Computed values

We ran r²SCAN on InGa₃Sb₃As (space group #25) (ε_[100] = +0.75%, uniaxial) and found that its longest As bond length in the first coordination shell is 2.559 Å and its average lateral strain is -0.174 %.

We ran WC on Zn₄S₂SeTe (space group #6) and found that its me* is 0.12 m0.

When Ru₆ZnSi (space group #123) (cell parameters taken from Fe₆ZnSi) is calculated with HISS, the theoretical VBM–CBM gap is 0.00 eV.

We ran HSE06 on Ti₃ZnC (space group #194) and found that its frequency of the lowest Γ-point optical mode (negative values denote imaginary frequencies) is 140.8 1/cm.

We ran GGA-PBEsol on Sc2YAlO6 (space group R-3) (remark: doubtful) and found that its harmonic average of the effective mass of holes over crystal directions is 1.445 m0.

When CuAlBr₄ (space group #82) is calculated with LDA, the average volume per atom is 26.5 A^3/atom. When CuAlBr4 (P-42c) is measured, the volume is 29.04 Å³/atom (293 K, diffraction).

When MgCdSe₂ (space group #7) is calculated with r²SCAN, the mean Se–neighbor distance (4 nearest neighbors) is 2.632 Å.

We ran GGA-PBEsol on In₃AlP₂As₂ (space group #156) (-4.5% strain along [11̄00], no Poisson relaxation) and found that its frequency of the lowest Γ-point optical mode (negative values denote imaginary frequencies) is 31.55 1/cm.

We ran PBE0-1/3 on VIrGe (space group #216) (cell parameters taken from VCoGe) and found that its theoretical VBM–CBM gap is 2.32 eV.

When W₂MnS₄Se₂ (space group #156) is calculated with r2SCAN+rVV10 (remark: not the ground state), the theoretical VBM–CBM gap is 0.00 eV.

We ran MACE-MPA-0+D3(BJ) (machine-learned potential) on GaCl₂I (space group #2) (external pressure of 2 GPa) and found that its frequency of the lowest Γ-point optical mode (negative values denote imaginary frequencies) is 41.48 1/cm.

We ran r²SCAN on MgCoGa (space group #107) and found that its net magnetization is 0.23 μB per atom.

When LiCuS (space group #194) is calculated with vdW-DF2, the formation energy per atom is -0.83 eV per atom.

When MnCoTe (space group #216) is calculated with optB86b-vdW+SOC, the DOS within ~0.2 eV of EF is 0.451 states/eV per atom, the largest atomic spin magnetic moment is 3.467 μB and the maximum on-site orbital magnetic moment (absolute value) is 0.029 μB.

When VTa₄NbC₆ (space group #164) is calculated with MS-PBEl, the DOS within ~0.4 eV of EF is 0.359 states/eV per atom.

When VRhZn (space group #129) (-3% biaxial strain in (001), no Poisson relaxation) is calculated with LDA (VWN) (remark: doubtful: the average over energy may be far from the value at the Fermi level itself, and can even change the other way), the DOS within ~0.2 eV of EF is 0.617 states/eV per atom.